Computed values

1. RuFeS4 (ruthenium iron sulfide) (#10): PBEsol (remark: doubtful) electron effective mass m* 1.73 mₑ
2. InS, sheet: PBE electron affinity 4.65 eV
3. CrTi4NbN6 (chromium titanium niobium nitride) (#164), [0001] axis strained uniaxially by +1%: LAK calculated energy gap 0.00 eV
4. TiCoGa5 intermetallic (#123), [001] axis strained uniaxially by +2%: rev-vdW-DF2 atomic volume 15.4 Å³/atom
5. Cs2K3AgO2Te (#115): PBEsol electron effective mass m* 0.47 mₑ
6. RuMn3S8 (ruthenium manganese sulfide) (#148): PET-OMat-S (machine-learned potential) atomic volume 14.0 Å³/atom
7. Ge2SiN4 (#122), [100] axis strained uniaxially by +1.5%: HSE06@PBE calculated direct gap Eg,dir 3.810 eV
8. TaGe (tantalum germanide) (#216): PW91 atomic volume 25.0 Å³/atom
9. diniobium nitride (#164): r²SCAN atomic volume 13.7 Å³/atom
10. LuPdIn intermetallic (#189), under biaxial strain of +2% in the (0001) plane: r²SCAN lattice parameter a 7.779 Å, lattice constant c 3.619 Å, mass density 10.41 g/cm3, mean nearest-neighbour distance 2.856 Å, shortest bond length from In to its first coordination sphere 2.745 Å, longest center-to-vertex distance in the In coordination polyhedron 2.894 Å [lab value: unstrained LuPdIn (P-62m): a = 7.62, c = 3.692 Å (room-temperature powder XRD)]
11. MgZnO2 (magnesium zinc oxide) (#6): PET-OMAD-S (machine-learned potential) atomic volume 11.9 Å³/atom
12. Cr3Mn3Ge2 (chromium manganese germanide) (#187): PBE atomic volume 12.2 Å³/atom